- Sr2ScTaO6 in P4/mmm, same cell size and shape as Sr2FeTaO6: HSE06 calculated band gap 2.57 eV
- hafnia in P3121, under +4.5% shear between [11-20] and [1-100]: r2SCAN calculated band gap 4.95 eV; vs measured: HfO2 (phase not stated): band gap 5.6 eV (approximate, gate dielectric)
- copper(I) oxide in R-3m: PBE calculated band gap 1.17 eV; vs measured: Cu2O (Pn-3m): band gap 2.17 eV (0 K)
- VMnFe4 in P-6m2: rev-vdW-DF2 (remark: doubtful) calculated band gap 0.00 eV
- SnGe3 in P63mc, -3% uniaxial strain along [0001]: LDA calculated band gap 0.00 eV
- K2SrH2Cl2 in P4/mmm, at a pressure of 4 GPa: r2SCAN+D3(BJ) calculated band gap 3.10 eV
- Ga7P2As5 in R3m: PBE calculated band gap 0.45 eV
- Bi2FeAlO6 in R-3: HSE06 calculated band gap 2.89 eV
- NaLi2F3 in I4/mmm: HSE06@PBE calculated band gap 9.49 eV
- WMoO6 in P21, +0.8% equibiaxial strain in (001): PBE0@PBE calculated band gap 3.46 eV
- Al4PAs2Sb in R3m: HSEsol calculated band gap 1.00 eV
- SnGe2SiO8 in P3, at 10 GPa: HSE06@PBE calculated band gap 5.01 eV
- SnCO4 in I-4, -2.4% equibiaxial strain in (001): PBE0@PBE calculated band gap 5.09 eV
- TiSbI in P3m1, at a pressure of 1 GPa: HSE06 calculated band gap 0.57 eV
- In3GaP4 in P-43m: PBE0@PBE calculated band gap 1.92 eV; vs measured: In0.75Ga0.25P (P63mc): band gap 1.6 eV (nanostructure, 10 K, photoluminescence assigned to band-to-band emission)
- In6P5As in Pm, +2% equibiaxial strain in (001): HSE06 calculated band gap 1.00 eV
- scandium niobate in Cmmm: PBEsol calculated band gap 2.14 eV; vs measured: ScNbO4 (monoclinic wolframite-type, P2/c): band gap 4.8 eV (powder, UV-vis diffuse reflectance)
- NbIr in Pmma, same cell size and shape as WIr: PBE calculated band gap 0.00 eV; vs measured: unstrained NbIr (phase not stated): band gap 0 eV (a metal, no gap)
- Sn2S3Se in Imm2, under uniaxial strain of -1.2% in the [100] direction: HSE06@PBE calculated band gap 1.34 eV
- Mg2CuGe in F-43m: PBE calculated band gap 0.00 eV
- CdHgIn2Al2O8 in Pm: SCAN calculated band gap 0.82 eV
- Na3LiS4 in P-6m2, under uniaxial strain of -2% in the [0001] direction: GW (G₀W₀@PBE) calculated band gap 2.90 eV
- aluminum nitride in P63/mmc: LDA calculated band gap 4.89 eV; vs measured: AlN (P63mc): band gap 6.0 eV (direct)
- Cs2AuSbCl6 in P4/mmm, at a pressure of 1 GPa: PBE+D3(BJ) calculated band gap 0.00 eV
- wurtzite GaP in P63mc, +1% biaxial strain in the (10-10) plane: GW (G₀W₀@PBEsol) calculated band gap 1.95 eV; vs measured: GaP (P63mc): band gap 2.19 eV (nanostructure, film, 10 K, photoluminescence excitation)
- Ga3AlAsSb3 in R3m, ε_biax = +3% in the (0001) plane, all other strains zero: BLYP+D3 (remark: doubtful: the gap is so narrow that the bands may be crossed or inverted) calculated band gap 0.04 eV
- Al3As2P in P3m1: PBEsol0 calculated band gap 2.75 eV
- Mg14AlCd in P-6m2: PBE calculated band gap 0.00 eV
- Mg2ZrGeO6 in R3: GW (G₀W₀@PBEsol) calculated band gap 5.77 eV
- BaPbO2S in P4/mmm, at a pressure of 1.5 GPa: RPBE calculated band gap 0.00 eV
- silicon dioxide in Cc: WC calculated band gap 5.76 eV; vs measured: SiO2 (amorphous, fused silica): band gap 9.0 eV (298 K)
- TiWN in Cm: vdW-DF-C09 calculated band gap 0.00 eV